| formula | symmetry | case | measured | method | remark | result |
|---|---|---|---|---|---|---|
| Sr2Pd4As3Bi | No. 115 | - | - | hybrid DFT (HSE06) | - | N(E) within ~0.2 eV of EF 0.366 states/eV per atom |
| Y2H2BrI3 | No. 187 | P3m1 order with 15% unlike pairs | - | r2SCAN+D3(BJ) | - | calculated bandgap 3.23 eV |
| W2Fe3P | No. 194 | - | - | PET-OMat-S (machine-learned potential) | - | bulk modulus 244 GPa |
| CuIr7 | No. 225 | - | - | DFT (r2SCAN) | - | V/N 14.0 Å3/atom |
| Ti3Ru3IrPt2Sn3 | No. 44 | +2.25% uniaxial strain along [100] | - | HSEsol | doubtful: the average over energy may be far from the value at the Fermi level itself, and can even change the other way | N(E) within ~0.4 eV of EF 0.217 states/eV per atom |
| Cu2FeAlO4 | No. 164 | - | - | hybrid DFT (HSE06) | doubtful: the run may have ended in a false, metastable or unconverged electronic or spin state | maximum spin magnetic moment on a single atom 1.061 μ_B |
| Sn3SeTe2 | No. 164 | +0.5% uniaxial strain along [0001] | - | LAK | - | calculated direct band gap 0.301 eV |
| B2 CoFe | No. 221 | - | volume = 11.66 Å³/atom (diffraction) | DFT (r2SCAN) | - | V/N 11.4 Å3/atom |